Calculated properties

[SG4] ScTaO4 [Cmmm]: harmonic mean of the directional hole effective masses = 2.140 m₀, G_VRH = 94.56 GPa, isotropic Young's modulus in the Voigt–Reuss–Hill (VRH) scheme = 245.2 GPa, Hill-averaged Poisson ratio = 0.297, longitudinal sound velocity v_l (polycrystalline) = 6.947 km s⁻¹
[r2SCAN+rVV10] CoNi2Ga [P4/mmm], -2% uniaxial strain along [001]: electronic DOS in a window of about ±0.2 eV centered on the Fermi energy = 0.589 states/eV per atom, Fermi-surface average of v_F = 2.874 10⁵ m/s, near-E_F spin polarization = -63.73 %, largest on-site spin moment = 1.788 μ_B, E_strain = 1.943 meV per atom, longitudinal stress in uniaxial tension (+) or compression (−) = -2.678 GPa
[LDA] AsO₅Ta [P4/nmm, tetragonal], lattice fixed to that of TaPO₅: calculated smallest direct gap = 4.462 eV
[r2SCAN] Sc3Ir3Rh3AlGa2 [Imm2]: electronic DOS in a window of about ±0.4 eV centered on the Fermi energy = 0.223 states/eV per atom, maximum zone-centre vibrational frequency of the computational cell = 341.3 cm^-1, enthalpy of mixing ΔH_mix from the F4̄3m end members ScIrRhGa and ScIrRhAl = -1.043 meV per atom
[r2SCAN] BaGa₂Mg₄Si [P4/mmm, tetragonal]: crystallographic density D_x = 3.489 g/cm^3, mean nearest-neighbour distance = 2.811 Å, a-axis lattice constant = 4.609 Å, unit cell dimension c = 9.008 Å, average Ga-site bond length (5 nearest neighbors) = 2.776 Å
[r2SCAN] InNTi₂ [R3̄m, rhombohedral]: lowest zone-center optical phonon frequency (negative if imaginary) = 105.2 cm^-1
[r2SCAN] Ag₂GeSTe₂ [Cmc2₁, orthorhombic] (remark: doubtful: the gap is so narrow that the bands may be inverted): harmonic mean of the directional hole effective masses = 0.736 m₀
[r2SCAN] Sc2CdO4 [R3m], on the lattice of Sc2ZnO4: static k value = 15.4
[HSE06] Cd₃Hg₂S₈Zn₃ [P3m1, trigonal], at 1.5 gigapascals: lowest zone-center optical phonon frequency (negative if imaginary) = 18.42 cm^-1
[r2SCAN+D3(BJ)-ATM] delafossite copper gallium oxide [R3̄m, rhombohedral]: V/N = 10.8 A^3/atom; vs lab value: volume 11.32 Å³/atom (diffraction)
[r2SCAN] InGa2N2As [Imm2], -0.75% biaxial strain in the (001) plane: distance from arsenic to the furthest atom in its first coordination sphere = 2.556 Å, strain perpendicular to the (001) plane = 0.974 %
[r2SCAN] CoGaMn₂ [F4̄3m, cubic]: V/N = 12.8 A^3/atom
[r2SCAN] InO₂Ti₄Zn [P6̄m2, hexagonal], (101̄0) biaxial strain, ε = +2.4%: V/N = 14.0 A^3/atom
[SevenNet-0 (machine-learned potential)] CdGeAsSb [Cc]: lowest zone-center optical phonon frequency (negative if imaginary) = 27.06 cm^-1
[PBEsol] AgLaNi₄ [F4̄3m, cubic] (remark: without LO-TO splitting): ω_max(Γ) = 279 cm^-1
[HSE06] NbTaVW [F4̄3m, cubic]: electronic DOS in a window of about ±0.2 eV centered on the Fermi energy = 0.971 states/eV per atom, Fermi-surface average of v_F = 5.967 10⁵ m/s
[HSE06+BSE] BaBrCl [P4/nmm, tetragonal]: RI at 589 nm (incl. excitons) = 1.927
[r2SCAN+SOC] Cu₂In₃ [P3̄m1, trigonal]: electronic DOS in a window of about ±0.2 eV centered on the Fermi energy = 0.374 states/eV per atom
[G0W0+BSE] GaAl2N3 [Immm], -1.5% biaxial strain in the (010) plane: RI at 589 nm (incl. excitons) = 2.350; vs lab value: GaAl2N3 (alloy, P63mc): refractive index 2.176 (film, in the basal plane, prism coupling at 632.8 nm)
[mBEEF] CCrFe₂Sn [P4/mmm, tetragonal]: heat of formation = 0.09 eV/atom
[revM06] Ba₂BiNbO₆ [C2/m, monoclinic], uniaxial ε_[001] = +1.6%, ε_⊥ = 0: calculated band gap E_g = 4.94 eV; vs lab value: Ba2BiNbO6 (double perovskite, R-3): band gap 2.8 eV (film, 300 K, UV-vis-NIR absorption)
[r2SCAN] CdHgS₃Zn [Cm, monoclinic] (remark: without LO-TO splitting): ω_max(Γ) = 311 cm^-1
[r2SCAN] Pb₃S₂Se [I4/mmm, tetragonal], at 4 gigapascals: calculated band gap E_g = 0.41 eV
[PBEsol] IrSiTa [F4̄3m, cubic]: elastic stiffness constant C44 = 110.5 GPa, Hill-averaged Poisson ratio = 0.327, longitudinal sound velocity v_l (polycrystalline) = 5.171 km s⁻¹, transverse acoustic velocity v_T in polycrystalline form = 2.624 km s⁻¹, Debye temperature Θ_D from the average sound velocity = 339.9 K
[PBE0] AsBGaN [P6̄m2, hexagonal]: calculated smallest direct gap = 1.373 eV
[r2SCAN] Cu₅Ge [C2/m, monoclinic]: lowest zone-center optical phonon frequency (negative if imaginary) = 117.4 cm^-1
[r2SCAN+D3(BJ)] NO₂ScTi [I2₁2₁2₁, orthorhombic]: calculated band gap E_g = 1.72 eV
[LAK] MnVZn [I4mm, tetragonal]: electronic DOS in a window of about ±0.2 eV centered on the Fermi energy = 0.506 states/eV per atom, Fermi-surface average of v_F = 1.795 10⁵ m/s
[r2SCAN+rVV10] C₄Sn₂TiZr [P3m1, trigonal]: V/N = 15.4 A^3/atom
[AM05+SOC] LaPdTe [P6̄m2, hexagonal]: electronic DOS in a window of about ±0.2 eV centered on the Fermi energy = 0.774 states/eV per atom, Fermi-surface average of v_F = 3.411 10⁵ m/s
[r2SCAN+D3(BJ)] Al₃GaIn₂S₃Se₃ [P31m, trigonal]: electron effective mass m* = 0.53 m₀
[r2SCAN] NbPd₃ [Fmmm, orthorhombic]: V/N = 15.3 A^3/atom; vs lab value: NbPd3 (I4/mmm): volume 14.90 Å³/atom (diffraction)